DFT results

| Formula | Space group | Case | Theory | Result | experiment |
|---|---|---|---|---|---|
| ordered In0.6Al0.4P | I-4m2, No. 119 | +2% biaxial strain parallel to (001), zero out-of-plane strain | PBEsol | frequency of the lowest Γ-point optical mode (negative values denote imaginary frequencies) 57.30 cm-1 | - |
| Cd2Hg2ZnS5 | I-4m2, No. 119 | under biaxial strain of -0.5% in the (001) plane | r2SCAN | average volume per atom 24.3 Å³/atom | - |
| Mg3Al2O6 | R3m | - | PET-MAD-S 1.6 (machine-learned potential) | frequency of the lowest Γ-point optical mode (negative values denote imaginary frequencies) 85.88 cm-1; lattice thermal conductivity at 300 K, averaged over x, y and z 9.643 W m⁻¹ K⁻¹; phonon thermal conductivity κph in the plane normal to c at 300 K 10.41 W m⁻¹ K⁻¹; c-axis lattice thermal conductivity at 300 K 8.104 W m⁻¹ K⁻¹; isotropic average of the lattice thermal conductivity tensor at 300 K in the absence of isotopic disorder 9.831 W m⁻¹ K⁻¹ | - |
| potassium fluoroselenite (KSeO2F) | P2_1/m, No. 11 | -0.8% [100] uniaxial strain | MACE-MPA-0 (machine-learned potential) | average volume per atom 20.7 Å³/atom | - |
| PbHfSe3 | P-1, No. 2 | - | HSE06 | density 7.008 g/cm3; average nearest-neighbor distance ⟨dNN⟩ 2.709 Å; a 6.554 Å; b lattice parameter 6.905 Å; unit cell dimension c 7.453 Å | - |
| inverse perovskite Ca3SnO | - | under biaxial strain of +0.75% in the (110) plane | HSE06 | average volume per atom 22.8 Å³/atom | unstrained Ca3SnO (Pm-3m): volume 22.59 Å³/atom (diffraction) |
| MgScRu | P-62m, No. 189 | - | PBEsol | average volume per atom 17.4 Å³/atom | - |
| TiNiCuAl | F-43m | - | optB86b-vdW | average volume per atom 13.0 Å³/atom | - |